Simulation summary

We ran HSE06 hybrid DFT on Rb3Cr3Se5S [Cm, #8] and found that its theoretical band-gap energy is 1.76 eV.

When Sc3Al [I4/mmm] (on the lattice of Sc3Ga) is calculated with HSE06 hybrid DFT, the theoretical band-gap energy is 0.00 eV.

When magnesium silver tin selenide (MgAg2SnSe4) [I-42m, #121] is calculated with TASK, the theoretical band-gap energy is 1.02 eV.

We ran SG4 on Ga3NAs2 [P3m1, #156] and found that its theoretical band-gap energy is 0.00 eV.

We ran DD-RSH-CAM on B3NP2 [Imm2, #44] (+3.6% [001] uniaxial strain) and found that its theoretical band-gap energy is 1.55 eV.

We ran r2SCAN0 on yttrium aluminum carbide (YAl3C3) [P6_3/mmc, #194] and found that its theoretical band-gap energy is 1.46 eV.

We ran DFT (PBEsol) on Cs2NaInBr2Cl4 [I4/mmm, #139] and found that its theoretical band-gap energy is 2.58 eV.

We ran GW (G₀W₀@r2SCAN) on HfZrN2Se [C2/m] and found that its theoretical band-gap energy is 1.14 eV.

We ran HSE06 hybrid DFT on cesium lanthanum telluride (CsLaTe2) [P6_3/mmc, #194] and found that its theoretical band-gap energy is 2.32 eV.

We ran rMGGAC on Al4P3As [R3m] (at 6 GPa) and found that its theoretical band-gap energy is 1.90 eV.

We ran DD-RSH-CAM on Tl2ICl [Pm] and found that its theoretical band-gap energy is 2.67 eV.

When the Al-Ni compound Al3Ni2 [Immm, #71] ((100) plane strained biaxially by -1%) is calculated with HSE06 hybrid DFT (remark: doubtful: it relaxed to a cell whose proportions differ from the given one's by over 8%), the theoretical band-gap energy is 0.00 eV.

When WSTe [P-3m1] (+0.8% biaxial strain in the (0001) plane) is calculated with B1WC, the theoretical band-gap energy is 0.93 eV.

When ordered Mg0.25Cd0.75Se0.25Te0.75 [Pmm2, #25] (+1% [010] uniaxial strain) is calculated with PBE0-1/3, the theoretical band-gap energy is 2.94 eV.

When zirconium platinum germanide (ZrPtGe) [F-43m, #216] is calculated with GLLB-SC, the theoretical band-gap energy is 1.52 eV.

Experimentally, unstrained BN (hexagonal, P63/mmc) has a band gap of 5.9 eV. We ran HSE06 hybrid DFT on hexagonal boron nitride ((0001) plane strained biaxially by -1.2%) and found that its theoretical band-gap energy is 5.57 eV.

We ran HSE06 hybrid DFT on Ca2CuB [R3m] and found that its theoretical band-gap energy is 0.00 eV.

We ran DFT (PBEsol) on ordered Rb0.5K1.5ZnAsH [Pm, #6] (-3.6% strain along [001], no Poisson relaxation) and found that its theoretical band-gap energy is 1.65 eV.

Experiment gives Cu0.8Ni0.2 (alloy) a band gap of 0 eV (metallic, no gap). When the Ni-Cu compound NiCu4 [C2/m, #12] is calculated with DFT (PBEsol), the theoretical band-gap energy is 0.00 eV.

When Y2PdAg [Amm2] is calculated with DFT-LDA, the theoretical band-gap energy is 0.00 eV.

When SrSb2HfO6 [R3, #146] is calculated with r2SCAN meta-GGA, the theoretical band-gap energy is 3.77 eV.

We ran HSE06 hybrid DFT on calcium tungsten oxide (CaWO4) [P2/c, #13] ((100) plane strained biaxially by -1.6%) and found that its theoretical band-gap energy is 4.97 eV.

We ran HSE06 hybrid DFT on Cd3ZnSTe3 [P3m1] and found that its theoretical band-gap energy is 1.16 eV.

When HgS (F-43m) is measured, the optical gap is 0.54 eV (film, absorption edge from transmission and reflection). When β-HgS [F-43m] (-1% uniaxial strain along [001]) is calculated with r2SCAN meta-GGA, the theoretical band-gap energy is 0.00 eV.